First-principles data

Compound & Symmetry & Case & Functional & Remark & Top optical phonon [cm⁻¹] & experimental value \\
\hline
Y-Ru-Zn compound Y$_3$RuZn$_2$ & P4/mmm, No. 123 & - & PBEsol & without LO-TO splitting & 198 & - \\
Mg2Cd2S3Se & R3m & - & HSE06 & without LO-TO splitting & 375 & - \\
lithium hydrogen selenide & Cc, No. 9 & -1.6% uniaxial strain parallel to [001] & HSE06 & without LO-TO splitting & 2393 & - \\
Ga$_3$Al$_2$P$_4$Sb & R3m, No. 160 & - & r2SCAN & without LO-TO splitting & 449 & - \\
ruthenium diboride & Pmmn, No. 59 & [001], [100] shear strain component = +1.5% & PBEsol & without LO-TO splitting & 836 & - \\
NaTaN2 & R-3m & at 5 GPa & PBEsol & without LO-TO splitting & 681 & - \\
cubic antiperovskite Ca$_3$GeO & Pm$\bar{3}$m, No. 221 & - & MACE-MPA-0 (machine-learned potential) & without LO-TO splitting & 317 & - \\
Na3HF2 & P-3m1 & - & HSE06 & without LO-TO splitting & 897 & - \\
SnSi$_4$Ge$_5$ & R3m, No. 160 & - & PET-MAD-S 1.6 (machine-learned potential) & without LO-TO splitting & 406 & - \\
Zr$_3$Ta$_2$AlC$_2$ (zirconium tantalum aluminum carbide) & P3m1, No. 156 & - & SevenNet-0 (machine-learned potential) & without LO-TO splitting & 550 & - \\
SiBiTe$_3$ & P$\bar{3}$1m, No. 162 & - & PET-OMAD-S+D3(BJ) (machine-learned potential) & without LO-TO splitting & 482 & - \\
MgCu2GeTe4 & I-42m & at 2 GPa & PBEsol & without LO-TO splitting & 273 & - \\
Sr$_2$AgAuO$_4$ (strontium silver gold oxide) & C2/m, No. 12 & - & PBEsol & without LO-TO splitting & 554 & - \\
molybdenum digermanide & P6$_2$22, No. 180 & - & HSE06 & without LO-TO splitting & 268 & - \\
ZrPt$_2$SSe$_5$ & P3m1, No. 156 & - & HSE06+D3(BJ) & without LO-TO splitting & 338 & - \\
BaAg2Br8 & I422 & - & PET-MAD-S 1.6 (machine-learned potential) & doubtful: it relaxed to a cell whose proportions differ from the given one's by over 8%; without LO-TO splitting & 246 & - \\
Cr-Rh compound CrRh$_2$ & Immm, No. 71 & - & PBEsol & not the ground state; doubtful; without LO-TO splitting & 240 & - \\
GdAsO4 & I41/amd & +2.25% shear strain between [110] and [001] & HSE06 & without LO-TO splitting & 894 & unstrained GdAsO4 (I41/amd): highest zone-centre phonon = 887 cm⁻¹ (polarised Raman) \\
Li$_2$MgCdN$_2$ (lithium magnesium cadmium nitride) & R3m, No. 160 & - & PBEsol & without LO-TO splitting & 526 & - \\
CdPbSe$_2$ (cadmium lead selenide) & P4/mmm, No. 123 & - & vdW-DF2 & without LO-TO splitting & 112 & - \\
Si$_2$S$_3$ & R$\bar{3}$m, No. 166 & - & LDA & without LO-TO splitting & 495 & - \\
Cs$_2$OsO$_2$Cl$_4$ & C2/m, No. 12 & - & r2SCAN & without LO-TO splitting & 946 & - \\
silver aluminum sulfide & C2, No. 5 & - & PBEsol & without LO-TO splitting & 456 & - \\
Cu$_2$HgGeTe$_2$SSe & Cm, No. 8 & -2.4% uniaxial strain parallel to [001] & r2SCAN & without LO-TO splitting & 328 & - \\
WSTe & F$\bar{4}$3m, No. 216 & - & r2SCAN & without LO-TO splitting & 421 & - \\
K$_2$TlAsCl$_6$ & R3, No. 146 & (11$\bar{2}$0) plane strained biaxially by +1.6% & PBEsol & without LO-TO splitting & 252 & - \\
SnGeSi & P3m1, No. 156 & - & PBEsol & without LO-TO splitting & 394 & - \\
Cd$_4$MgS$_5$ (cadmium magnesium sulfide) & I$\bar{4}$m2, No. 119 & - & r2SCAN & without LO-TO splitting & 362 & - \\
Zr4SiC2P & P-6m2 & - & PET-OMAD-S (machine-learned potential) & without LO-TO splitting & 540 & - \\
Ca2FeO3 & Immm & on the lattice of Sr2FeO3 & PET-OMat-S (machine-learned potential) & without LO-TO splitting & 551 & - \\
Zn$_4$InGaO$_7$ (zinc indium gallium oxide) & P6$_3$/mmc, No. 194 & (0001) plane strained biaxially by -2.4% & PBEsol & without LO-TO splitting & 651 & - \\
Sn$_3$Ge$_8$Pb & P3m1, No. 156 & - & PBEsol & without LO-TO splitting & 254 & - \\